Relaxed structures from a DFT study of Ag on As's site in As2Se3 (C2/m)

They can include metastable forms and reference structures, such as a clean host or a free molecule. Learned potentials proposed many of the starting structures, and made any amorphous part.

A periodic cell (1 Ag, 19 As and 30 Se atoms, charge -2), relaxed in HSE06:
50
Lattice="-0.8078 0 9.4708 6.8407 -9.333 0.0162 6.8407 9.333 0.0162" pbc="T T T"
Se 5.022 -5.633 0.271
Se 5.021 5.66 0.272
Se 11.762 0.014 0.364
Se 4.997 -2.061 0.501
Se 4.996 2.087 0.497
As 9.472 0.017 1.238
As 2.645 -1.784 1.28
As 2.646 1.816 1.278
As 9.368 -3.688 1.475
As 9.364 3.718 1.48
Se 7.143 -3.673 2.677
Se 6.985 0.01 2.706
Se 7.139 3.693 2.674
Se 7.117 -7.442 2.919
Se 7.116 7.474 2.92
Se 3.502 0.015 3.129
Se 3.456 -3.791 3.245
Se 10.191 -1.802 3.165
Se 10.19 1.825 3.164
Se 3.458 3.813 3.242
As 7.954 -1.835 4.035
As 7.952 1.859 4.033
As 1.296 0.017 4.14
As 8.242 -5.816 4.41
As 8.242 5.852 4.415
As 4.757 -1.915 5.138
As 4.754 1.942 5.139
As 4.781 -5.592 5.378
As 4.786 5.616 5.381
As 11.716 0.013 5.465
Se 2.523 -1.865 6.03
Se 2.522 1.895 6.031
Se 9.482 0.012 6.236
Se 9.429 -3.661 6.298
Se 9.427 3.686 6.299
Se 5.581 0.011 6.496
Se 5.769 -3.67 6.585
Se 5.768 3.693 6.59
Se 5.813 -7.437 6.765
Se 5.814 7.463 6.766
As 10.131 -1.894 8.177
As 10.131 1.92 8.175
As 3.371 -3.777 8.406
Ag 3.831 0.013 8.39
As 3.371 3.802 8.402
Se 7.845 -1.884 9.129
Se 7.846 1.906 9.128
Se 7.861 -5.591 9.223
Se 1.061 0.012 9.236
Se 7.861 5.615 9.227

A periodic cell (1 Ag, 19 As and 30 Se atoms, charge -4), relaxed in HSE06 with forces of up to 0.10 eV/Å left:
50
Lattice="-0.8078 0 9.4708 6.8407 -9.333 0.0162 6.8407 9.333 0.0162" pbc="T T T"
Se 5.133 -5.677 0.165
Se 5.006 5.567 0.227
Se 11.834 -0.054 0.308
Se 5.054 1.945 0.319
Se 5.061 -2.107 0.501
As 2.718 1.779 1.148
As 9.322 3.6 1.331
As 2.771 -1.81 1.429
As 9.613 -0.223 1.361
As 9.496 -3.65 1.526
Se 6.973 -0.067 2.643
Se 7.217 3.547 2.59
Se 7.09 -3.851 2.685
Se 7.216 -7.484 2.897
Se 10.294 -1.919 3.006
Se 7.231 7.479 3.06
Se 3.653 -0.061 3.183
Se 3.544 3.825 3.221
Se 10.287 1.702 3.252
Se 3.612 -3.75 3.461
As 8.02 1.734 3.985
As 7.236 -1.95 4.173
As 8.245 -5.762 4.261
As 1.486 -0.014 4.301
As 8.354 5.948 4.655
As 4.882 -1.976 5.012
As 4.916 1.932 5.168
As 4.759 -5.596 5.3
As 4.729 5.599 5.408
As 11.577 -0.044 5.453
Se 2.686 1.865 6.023
Se 9.368 -3.731 6.34
Se 2.17 -1.809 6.312
Se 9.356 -0.046 6.298
Se 9.447 3.647 6.302
Se 5.87 0.072 6.415
Se 5.803 -3.755 6.558
Se 5.845 3.761 6.587
Se 5.796 -7.574 6.681
Se 5.632 7.43 6.85
As 10.096 -1.936 8.114
Ag 3.99 -0.198 8.183
As 10.193 1.871 8.175
As 3.405 3.709 8.289
As 3.398 -3.823 8.369
Se 7.918 -5.844 9.048
Se 7.874 1.973 9.109
Se 7.794 -1.912 9.215
Se 1.133 -0.126 9.31
Se 7.903 5.537 9.304

A periodic cell (1 Ag, 19 As and 30 Se atoms), relaxed in HSE06:
50
Lattice="-0.8078 0 9.4708 6.8407 -9.333 0.0162 6.8407 9.333 0.0162" pbc="T T T"
Se 4.987 -5.586 0.317
Se 4.933 -1.79 0.264
Se 11.801 0 0.314
Se 4.925 1.794 0.257
Se 4.984 5.579 0.307
As 2.574 -1.79 1.288
As 9.522 0.003 1.254
As 2.569 1.791 1.288
As 9.555 3.75 1.347
As 9.553 -3.746 1.352
Se 7.064 -3.74 2.75
Se 7.054 0.001 2.731
Se 7.057 3.738 2.741
Se 7.085 -7.427 2.782
Se 7.086 7.427 2.768
Se 3.441 -3.762 3.19
Se 10.255 -1.868 3.177
Se 3.396 -0.004 3.183
Se 10.252 1.871 3.179
Se 3.45 3.761 3.195
As 8.097 -5.585 4.115
As 8.035 -1.856 4.061
As 1.194 -0.001 4.082
As 8.031 1.858 4.058
As 8.084 5.581 4.101
As 4.898 -1.876 5.345
As 4.898 1.874 5.336
As 4.797 -5.587 5.41
As 11.691 0.002 5.444
As 4.789 5.589 5.402
Se 9.42 -3.722 6.316
Se 2.673 -1.78 6.32
Se 9.46 0.002 6.29
Se 2.669 1.776 6.3
Se 9.429 3.728 6.323
Se 5.917 0 6.563
Se 5.803 -3.712 6.745
Se 5.794 3.713 6.738
Se 5.792 7.454 6.748
Se 5.797 -7.453 6.751
Ag 3.291 0.001 8.059
As 3.341 -3.708 8.231
As 10.152 -1.874 8.163
As 10.153 1.877 8.161
As 3.329 3.711 8.222
Se 7.856 -5.634 9.187
Se 7.878 -1.884 9.174
Se 7.879 1.882 9.167
Se 7.864 5.631 9.182
Se 0.717 0 9.403

The host's own cell (As2Se3), relaxed in DD-RSH-CAM with the lattice held:
{"group": "C2/m", "cell": {"a": 13.681, "b": 3.733, "c": 9.505, "beta": 94.74}, "sites": [["As", "4i", 0.117, 0, 0.4334], ["As", "4i", 0.2053, 0.5, 0.1384], ["Se", "4i", 0.0358, 0.5, 0.2901], ["Se", "4i", 0.1321, 0, 0.9688], ["Se", "4i", 0.2262, 0.5, 0.665]]}

A periodic cell (1 Ag, 19 As and 30 Se atoms, charge +1, net moment 1 μB), relaxed in DD-RSH-CAM:
50
Lattice="-0.8078 0 9.4708 6.8407 -9.333 0.0162 6.8407 9.333 0.0162" pbc="T T T"
Se 5.028 5.591 0.212
Se 5.022 -5.601 0.259
Se 11.914 -0.018 0.334
Se 5.048 2.019 0.321
Se 5.07 -2.007 0.372
As 9.608 -0.008 1.285
As 9.482 3.705 1.325
As 9.434 -3.717 1.37
As 2.76 -1.899 1.378
As 2.742 1.872 1.368
Se 7.086 0.02 2.524
Se 7.145 -3.709 2.628
Se 7.102 3.735 2.623
Se 7.209 -7.482 2.828
Se 7.191 7.43 2.786
Se 10.231 -1.813 3.173
Se 3.557 -0.034 3.214
Se 10.224 1.856 3.174
Se 3.475 -3.829 3.262
Se 3.503 3.818 3.287
As 7.958 -1.847 3.962
As 7.949 1.863 3.957
As 1.331 -0.034 4.17
As 8.11 5.641 4.191
As 8.179 -5.735 4.282
As 4.684 1.924 5.224
As 4.69 -1.927 5.252
As 4.848 -5.599 5.441
As 4.792 5.614 5.411
As 11.726 0.008 5.456
Se 2.463 -1.973 6.12
Se 2.438 1.935 6.063
Se 9.421 -3.615 6.322
Se 9.488 0.017 6.303
Se 9.47 3.647 6.36
Se 5.396 0.001 6.713
Se 5.693 3.703 6.721
Se 5.822 -7.468 6.811
Se 5.745 -3.7 6.751
Se 5.799 7.472 6.795
As 10.205 1.875 8.137
As 10.214 -1.866 8.15
Ag 3.287 -0.021 8.152
As 3.417 -3.743 8.281
As 3.385 3.771 8.269
Se 7.889 -1.867 9.184
Se 7.893 1.871 9.153
Se 7.86 -5.64 9.304
Se 7.897 5.641 9.257
Se 1.008 0.001 9.41

A periodic cell (1 Ag, 19 As and 30 Se atoms, net moment 2 μB), relaxed in DD-RSH-CAM:
50
Lattice="-0.8078 0 9.4708 6.8407 -9.333 0.0162 6.8407 9.333 0.0162" pbc="T T T"
Se 4.994 -5.598 0.266
Se 11.846 0.001 0.327
Se 4.995 5.599 0.261
Se 5.036 -1.979 0.375
Se 5.036 1.983 0.372
As 9.485 -3.712 1.333
As 2.692 -1.854 1.339
As 9.564 0.003 1.284
As 2.695 1.858 1.34
As 9.484 3.717 1.333
Se 7.044 0.001 2.649
Se 7.095 -3.73 2.691
Se 7.093 3.729 2.688
Se 7.168 -7.447 2.83
Se 7.167 7.447 2.827
Se 3.484 -3.795 3.237
Se 10.242 -1.848 3.175
Se 3.538 -0.004 3.19
Se 10.242 1.851 3.173
Se 3.489 3.793 3.241
As 7.986 -1.864 4.015
As 7.986 1.864 4.014
As 8.144 -5.653 4.206
As 1.336 -0.001 4.184
As 8.138 5.649 4.2
As 4.706 -1.91 5.234
As 4.707 1.91 5.23
As 4.776 -5.596 5.402
As 11.697 0.002 5.439
As 4.775 5.598 5.397
Se 2.468 -1.923 6.111
Se 2.469 1.92 6.108
Se 9.409 -3.67 6.321
Se 9.461 0.001 6.289
Se 9.411 3.673 6.325
Se 5.725 -3.7 6.703
Se 5.505 -0.001 6.658
Se 5.724 3.701 6.697
Se 5.791 -7.46 6.77
Se 5.789 7.463 6.768
As 10.17 -1.87 8.132
Ag 3.313 0 8.101
As 10.17 1.87 8.132
As 3.383 -3.736 8.284
As 3.382 3.736 8.281
Se 7.868 -5.637 9.239
Se 7.873 -1.879 9.163
Se 7.873 1.875 9.16
Se 7.866 5.634 9.235
Se 0.978 -0.001 9.355

A periodic cell (1 Ag, 19 As and 30 Se atoms, charge -1, net moment 1 μB), relaxed in DD-RSH-CAM:
50
Lattice="-0.8078 0 9.4708 6.8407 -9.333 0.0162 6.8407 9.333 0.0162" pbc="T T T"
Se 5.018 -5.601 0.274
Se 11.833 0.014 0.347
Se 5.014 5.627 0.274
Se 5.043 -1.99 0.384
Se 5.039 2.018 0.382
As 2.713 -1.845 1.348
As 9.548 0.015 1.293
As 2.709 1.874 1.344
As 9.432 -3.687 1.388
As 9.43 3.714 1.389
Se 7.038 0.011 2.649
Se 7.129 -3.701 2.675
Se 7.13 3.723 2.671
Se 7.177 -7.444 2.86
Se 7.182 7.472 2.861
Se 10.23 -1.815 3.175
Se 3.561 0.014 3.218
Se 10.23 1.839 3.178
Se 3.497 -3.801 3.275
Se 3.495 3.828 3.273
As 7.973 -1.853 4.018
As 7.973 1.878 4.017
As 1.351 0.016 4.204
As 8.18 -5.709 4.297
As 8.185 5.741 4.302
As 4.696 -1.904 5.184
As 4.693 1.932 5.184
As 4.783 -5.581 5.394
As 4.783 5.607 5.395
As 11.697 0.013 5.461
Se 2.461 -1.916 6.06
Se 2.461 1.943 6.061
Se 9.416 -3.646 6.315
Se 9.459 0.012 6.296
Se 9.419 3.673 6.317
Se 5.477 0.013 6.618
Se 5.734 -3.681 6.665
Se 5.733 3.708 6.666
Se 5.796 -7.45 6.781
Se 5.795 7.475 6.78
As 10.161 -1.869 8.151
Ag 3.383 0.012 8.162
As 10.165 1.895 8.152
As 3.405 -3.748 8.342
As 3.402 3.772 8.337
Se 7.858 -1.866 9.158
Se 7.859 1.894 9.158
Se 7.872 -5.623 9.261
Se 7.875 5.646 9.263
Se 1.012 0.011 9.363

A periodic cell (1 Ag, 19 As and 30 Se atoms, charge -2), relaxed in DD-RSH-CAM with forces of up to 0.14 eV/Å left:
50
Lattice="-0.8078 0 9.4708 6.8407 -9.333 0.0162 6.8407 9.333 0.0162" pbc="T T T"
Se 4.984 -5.638 0.275
Se 11.76 0.015 0.338
Se 4.991 5.665 0.27
Se 5.032 -2.06 0.47
Se 5.034 2.086 0.46
As 2.674 -1.797 1.299
As 9.45 0.015 1.269
As 2.673 1.825 1.29
As 9.412 -3.712 1.415
As 9.404 3.743 1.419
Se 7.134 -3.726 2.716
Se 7.009 0.011 2.686
Se 7.124 3.749 2.716
Se 7.144 -7.436 2.903
Se 7.145 7.465 2.905
Se 10.211 1.838 3.148
Se 3.479 -3.789 3.235
Se 10.217 -1.809 3.151
Se 3.541 0.012 3.153
Se 3.49 3.815 3.239
As 7.982 -1.854 4.043
As 7.975 1.881 4.04
As 1.335 0.016 4.174
As 8.224 -5.729 4.356
As 8.22 5.76 4.364
As 4.759 -1.902 5.168
As 4.755 1.928 5.168
As 4.78 -5.586 5.394
As 11.683 0.014 5.446
As 4.775 5.612 5.383
Se 2.542 -1.867 6.076
Se 2.542 1.892 6.08
Se 9.438 0.014 6.24
Se 9.406 -3.669 6.284
Se 9.408 3.699 6.286
Se 5.64 0.009 6.505
Se 5.758 -3.684 6.646
Se 5.755 3.711 6.644
Se 5.771 -7.456 6.785
Se 5.769 7.485 6.782
As 10.106 -1.868 8.174
As 10.102 1.893 8.177
Ag 3.771 0.006 8.348
As 3.373 3.776 8.347
As 3.369 -3.752 8.354
Se 7.805 -1.883 9.146
Se 7.802 1.902 9.143
Se 7.852 -5.609 9.216
Se 7.85 5.637 9.214
Se 1.051 0.012 9.28

A periodic cell (1 Ag, 19 As and 30 Se atoms, charge -4), relaxed in DD-RSH-CAM:
50
Lattice="-0.8078 0 9.4708 6.8407 -9.333 0.0162 6.8407 9.333 0.0162" pbc="T T T"
Se 5.099 -5.682 0.188
Se 5.035 5.586 0.217
Se 11.836 -0.042 0.285
Se 5.069 1.948 0.323
Se 5.075 -2.107 0.462
As 2.718 1.782 1.182
As 9.352 3.606 1.335
As 2.762 -1.837 1.41
As 9.593 -0.207 1.387
As 9.523 -3.636 1.516
Se 7.001 -0.062 2.639
Se 7.209 3.576 2.619
Se 7.105 -3.861 2.683
Se 7.232 -7.472 2.891
Se 10.334 -1.906 3.014
Se 7.263 7.457 3.046
Se 3.684 -0.06 3.202
Se 10.283 1.724 3.233
Se 3.558 3.81 3.246
Se 3.622 -3.764 3.425
As 8.012 1.774 4.001
As 7.285 -1.947 4.169
As 8.239 -5.752 4.27
As 1.507 -0.038 4.31
As 8.364 5.886 4.635
As 4.89 -1.945 5.008
As 4.878 1.91 5.164
As 4.75 -5.596 5.308
As 11.579 -0.032 5.447
As 4.712 5.578 5.39
Se 2.657 1.841 6.062
Se 9.352 -3.738 6.332
Se 2.171 -1.834 6.287
Se 9.346 -0.039 6.296
Se 9.423 3.658 6.289
Se 5.848 0.034 6.415
Se 5.786 -3.749 6.567
Se 5.831 3.743 6.59
Se 5.78 -7.565 6.709
Se 5.641 7.444 6.832
As 10.123 -1.929 8.11
Ag 3.893 -0.172 8.165
As 10.178 1.847 8.176
As 3.404 -3.815 8.336
As 3.408 3.708 8.283
Se 7.915 -5.821 9.092
Se 7.853 1.946 9.129
Se 7.805 -1.923 9.228
Se 1.124 -0.119 9.313
Se 7.899 5.563 9.302

A periodic cell (1 Ag, 19 As and 30 Se atoms), relaxed in DD-RSH-CAM:
50
Lattice="-0.8078 0 9.4708 6.8407 -9.333 0.0162 6.8407 9.333 0.0162" pbc="T T T"
Se 4.991 -5.6 0.3
Se 4.968 -1.865 0.323
Se 11.807 -0.001 0.319
Se 4.956 1.869 0.308
Se 4.987 5.592 0.286
As 9.546 -3.754 1.345
As 2.583 -1.799 1.283
As 9.512 0.002 1.251
As 2.576 1.801 1.284
As 9.548 3.756 1.34
Se 7.077 -3.743 2.748
Se 7.056 0.001 2.734
Se 7.068 3.739 2.737
Se 7.094 -7.421 2.807
Se 7.098 7.421 2.789
Se 3.454 -3.752 3.179
Se 10.267 -1.872 3.169
Se 3.42 -0.008 3.159
Se 10.264 1.878 3.171
Se 3.464 3.753 3.186
As 8.112 -5.583 4.143
As 8.04 -1.858 4.064
As 1.219 -0.001 4.103
As 8.035 1.859 4.062
As 8.097 5.578 4.125
As 4.876 -1.874 5.338
As 4.877 1.873 5.327
As 4.786 -5.593 5.408
As 11.703 0.003 5.432
As 4.778 5.596 5.396
Se 2.628 1.807 6.249
Se 9.407 -3.714 6.31
Se 2.632 -1.811 6.274
Se 9.459 0.003 6.261
Se 9.417 3.722 6.32
Se 5.88 0 6.59
Se 5.786 -3.719 6.748
Se 5.776 3.721 6.739
Se 5.798 -7.453 6.758
Se 5.792 7.455 6.752
Ag 3.303 0.002 8.092
As 3.345 -3.691 8.233
As 10.155 -1.87 8.158
As 10.157 1.873 8.158
As 3.329 3.693 8.22
Se 7.841 -5.638 9.18
Se 7.865 -1.886 9.176
Se 7.864 1.883 9.169
Se 7.848 5.635 9.175
Se 0.73 -0.001 9.403

A periodic cell (20 As and 30 Se atoms), relaxed in HSE06 with forces of up to 0.12 eV/Å left:
50
Lattice="-0.8078 0 9.4708 6.8407 -9.333 0.0162 6.8407 9.333 0.0162" pbc="T T T"
Se 4.994 -5.563 0.321
Se 4.969 -1.854 0.305
Se 11.847 0.005 0.343
Se 4.97 1.85 0.301
Se 4.994 5.569 0.33
As 2.685 -1.857 1.332
As 9.558 0 1.335
As 2.678 1.866 1.333
As 9.553 -3.745 1.352
As 9.541 3.748 1.361
Se 7.085 -0.002 2.741
Se 7.101 -7.47 2.794
Se 7.08 -3.729 2.753
Se 7.1 3.738 2.765
Se 7.103 7.471 2.812
Se 3.451 -3.731 3.203
Se 10.278 -1.869 3.248
Se 3.466 0.002 3.19
Se 3.441 3.731 3.2
Se 10.28 1.864 3.252
As 8.065 -5.606 4.115
As 8.04 -1.873 4.084
As 1.269 -0.004 4.13
As 8.044 1.866 4.087
As 8.083 5.609 4.132
As 4.804 -5.601 5.437
As 4.809 -1.866 5.45
As 11.66 0.001 5.443
As 4.815 5.601 5.434
As 4.821 1.864 5.457
Se 9.439 -3.715 6.329
Se 2.574 -1.87 6.261
Se 2.586 1.878 6.277
Se 9.426 3.715 6.326
Se 9.443 -0.003 6.358
Se 5.808 7.467 6.749
Se 5.801 -7.467 6.754
Se 5.765 -3.731 6.795
Se 5.755 -0.003 6.803
Se 5.78 3.732 6.793
As 3.318 -3.754 8.221
As 10.17 -1.852 8.191
As 3.275 0.004 8.19
As 10.17 1.852 8.205
As 3.328 3.745 8.217
Se 7.865 -5.586 9.23
Se 7.896 -1.857 9.201
Se 0.988 -0.001 9.2
Se 7.89 1.855 9.21
Se 7.856 5.582 9.244
